DFT results

CuCl (F-43m), on the lattice of CuBr
functional: DFT (LDA)
electron effective mass m*: 0.23 m0
measured: unstrained CuCl (F-43m): electron mass 0.5 m_e (quoted handbook value)

Hf2SiN4 (Cc)
functional: SevenNet-0 (machine-learned potential)
V/N: 12 Å³ per atom

dinickel germanide (Ni2Ge) (P6_3/mmc), pressurized to 15 GPa
functional: DFT (LDA)
average DOS within approximately ±0.2 eV of the Fermi level: 0.544 states/eV per atom

Zn2SnGeO6 (C2/m), under uniaxial strain of +1% in the [001] direction
functional: DFT-PBEsol
V/N: 12 Å³ per atom

Na2CoMnO4 (I-4m2)
functional: PET-OMat-S (machine-learned potential)
V/N: 11 Å³ per atom

HfWC2 (P4/mmm), cell parameters taken from HfTaC2
functional: DFT-PBEsol
Debye temperature from elastic constants: 539.6 K

zincblende mercuric telluride, under uniaxial strain of +1.6% in the [110] direction
functional: DFT (LDA)
min. optical phonon freq. at Γ (imag. as negative): 113.8 cm-1

KYO2 (R-3m)
functional: MACE-MPA-0 (machine-learned potential)
formation energy: -2.9 eV/atom

HfZrTiN3 (I4mm), +0.75% (100) biaxial strain
functional: DFT-PBEsol
c lattice constant: 13.42 Å
mass per unit volume: 9.002 g/cm^3
avg. NN distance rNN: 2.183 Å
smallest first-neighbour distance of hafnium: 2.128 Å
maximum distance from Hf to its first-shell neighbors: 2.299 Å
strain perpendicular to the (100) plane: -0.511 %

InBi (P4/nmm)
functional: r2SCAN+rVV10
V/N: 30 Å³ per atom
measured: volume 29.88 Å³/atom (diffraction)

WS3 (Cmce)
functional: DFT (LDA)
electron effective mass m*: 0.36 m0

GeSSe (Pc)
functional: DFT (LDA)
V/N: 24 Å³ per atom

BST50 (BaSrTi2O6) (P4/mmm), +1.5% (001) biaxial strain
functional: DFT-PBEsol
theoretical energy gap: 1.7 eV
measured: Ba0.5Sr0.5TiO3 (alloy, Pm-3m): optical gap 3.96 eV (film)

Al4P3Sb (Cm)
functional: DFT-PBE
formation energy: -0.5 eV/atom

Sn2SSe3, isolated sheet
functional: DFT-PBEsol
avg. NN distance rNN: 2.647 Å
thickness between the outermost atoms: 3.208 Å
lattice parameter a: 3.766 Å
cell parameter along the b axis: 6.516 Å
mean first-shell distance at the Sn site: 2.945 Å

Y2In5N7 (R-3m)
functional: PET-MAD-S 1.6 (machine-learned potential)
Hill-averaged shear modulus GH: 96.72 GPa
Hill Young's modulus EH: 244.2 GPa
elastic constant C11: 325.8 GPa
elastic constant C12: 107.3 GPa
elastic constant C13: 86.52 GPa
elastic constant C33: 329.1 GPa

HfNbGe2Si2 (C2), -1% uniaxial strain along [010]
functional: DFT-PBE
average DOS within approximately ±0.2 eV of the Fermi level: 0.280 states/eV per atom
E(ε) − E(0): 1.370 meV per atom
uniaxial stress (tension positive): -2.582 GPa

Cd3SeTe2 (C2), -1.5% biaxial strain in the (001) plane
functional: bond-order (force field)
remark: doubtful: it relaxed to a cell whose proportions differ from the given one's by over 8%
V/N: 28 Å³ per atom

In3GaSb4 (P-43m)
functional: r2SCAN+rVV10
min. optical phonon freq. at Γ (imag. as negative): 40.40 cm-1

InScO3 (R-3c)
functional: DFT-HSE06
theoretical direct band gap: 3.528 eV

Sn2SiGeO8 (Pmmm), +1% (001) biaxial strain
functional: AM05
hole effective mass (harmonic mean over directions): 1.756 m0
E(ε) − E(0): 3.716 meV per atom
direction-averaged in-plane stress σip (positive for tension): 5.371 GPa

Zr3Tl (Pm-3n)
functional: DFT-PBEsol
mass per unit volume: 9.116 g/cm^3
avg. NN distance rNN: 2.875 Å
lattice parameter a: 5.585 Å
mean Tl-site bond distance (CN = 12): 3.122 Å

wurtzite indium(III) nitride (P6_3mc), -1.5% (11-20) biaxial strain
functional: DFT-PBEsol
E(ε) − E(0): 4.812 meV per atom
direction-averaged in-plane stress σip (positive for tension): -3.172 GPa

HfWSiPd (Pmmm), pressurized to 5 GPa
functional: DFT-PBE
maximum distance from W to its first-shell neighbors: 3.019 Å
volume strain εV: -2.533 %

nickel germanide (NiGe) (F-43m)
functional: PET-OMat-S (machine-learned potential)
V/N: 19 Å³ per atom
measured: NiGe (Pnma): volume 13.40 Å³/atom (diffraction)

indium sesquioxide (In2O3) (C2/m)
functional: DFT-PBE
mass per unit volume: 6.384 g/cm^3
avg. NN distance rNN: 2.088 Å
lattice parameter a: 13.30 Å
cell parameter along the b axis: 3.425 Å
c lattice constant: 6.550 Å
lattice angle β of the conventional cell: 104.5 degrees
measured: In2O3 (D5_3, Ia-3): density 7.179 g/cm³

alpha-Ti (P63/mmc)
functional: DFT-r2SCAN
mass per unit volume: 4.582 g/cm^3
avg. NN distance rNN: 2.874 Å
lattice parameter a: 2.938 Å
c lattice constant: 4.640 Å
mean Ti-site bond distance (CN = 12): 2.906 Å
measured: density 4.5 g/cm³ (wire), a = 2.951, c = 4.679 Å

Ba2SrHf3O9 (P4/mmm)
functional: DFT-PBEsol
formation energy: -3.5 eV/atom

wurtzite beryllium telluride
functional: DFT-r2SCAN
bulk elastic modulus: 60 GPa
measured: BeTe (zinc blende (B3), F-43m): bulk modulus 66.8 GPa (powder, 300 K)

MgScYO4 (Aem2), pressurized to 12 GPa
functional: DFT-r2SCAN
electron effective mass m*: 1.15 m0

CsCl-type RuSi (Pm-3m)
functional: LDA (VWN)
remark: doubtful
average DOS within approximately ±0.2 eV of the Fermi level: 0.139 states/eV per atom

WMo3S7Se (P3m1)
functional: PET-MAD-S 1.6+D3(BJ) (machine-learned potential)
V/N: 18 Å³ per atom